Simulation summary

## BeZn3Se4 (I-42m)
DFT-r2SCAN results
crystal density: 5.098 g/cm³
average nearest-neighbor distance: 2.328 Å
lattice parameter a: 5.542 Å
length of lattice vector c: 11.05 Å
mean distance between the selenium site and the 4 closest atoms: 2.400 Å

## KLuRuH6 (F-43m)
DFT-r2SCAN results
remark: doubtful
hole conductivity effective mass (directional harmonic mean): 9.076 m0

## MnCsSe2 (I-4m2)
PET-OMat-S (machine-learned potential) results
minimum optical phonon frequency ω_min at the Γ point (imaginary modes negative): 55.80 cm⁻¹

## Sn4SiGe5 (Cm)
DFT-r2SCAN results
average distance from Si to its 4 nearest neighbors: 2.510 Å
average distance from Ge to its 4 nearest neighbors: 2.551 Å

## Zn2SnTl2Te4 (C2/m)
PET-OMAD-S (machine-learned potential) results
heat of formation: -0.29 eV per atom

## Ti2Zr4B3C (C2)
PET-OMAD-S (machine-learned potential) results
minimum optical phonon frequency ω_min at the Γ point (imaginary modes negative): 154.9 cm⁻¹

## ordered Ge0.5Si0.5C (P-4m2), (001)-plane biaxial strain: +2.4%
r2SCAN+D3(BJ) results
E(ε) − E(0): 15.94 meV atom⁻¹
average in-plane stress (tensile positive): 9.391 GPa

## CaO (burnt lime) (P6_3mc)
DFT (LDA) results
remark: without LO-TO splitting
highest optical phonon frequency at Γ: 488 cm⁻¹
experiment: CaO (Fm-3m): highest zone-centre phonon 311 cm⁻¹

## Li2Rb2SSe (P4mm)
DFT-HSE06 results
theoretical band gap: 3.53 eV

## InNiRh2B (P4/mmm)
DFT-r2SCAN results
heat of formation: -0.40 eV per atom

## LaKO2 (P6_3/mmc)
DFT-PBEsol results
remark: doubtful
electron band mass: 0.99 m0

## Pb3Si2 (R-3m)
DFT-PBEsol results
cell volume per atom: 31.7 Å³/atom

## InVO4 (I41/a)
DFT-HSE06 results
remark: without LO-TO splitting
highest optical phonon frequency at Γ: 864 cm⁻¹
experiment: InVO4 (Cmcm): highest zone-centre phonon 918 cm⁻¹ (Raman)

## In2Ag2SeS3 (C2), under biaxial strain of +1.5% in the (001) plane, other dimensions fixed
HSE12 results
theoretical smallest direct gap: 1.700 eV
E(ε) − E(0): 4.160 meV atom⁻¹
average in-plane stress (tensile positive): 1.685 GPa

## Ni2CuGa (I4/mmm)
DFT-HSE06 results
remark: without LO-TO splitting
highest optical phonon frequency at Γ: 266 cm⁻¹

## Al8La3Ca (P3m1)
PET-MAD-S 1.6 (machine-learned potential) results
heat of formation: -0.48 eV per atom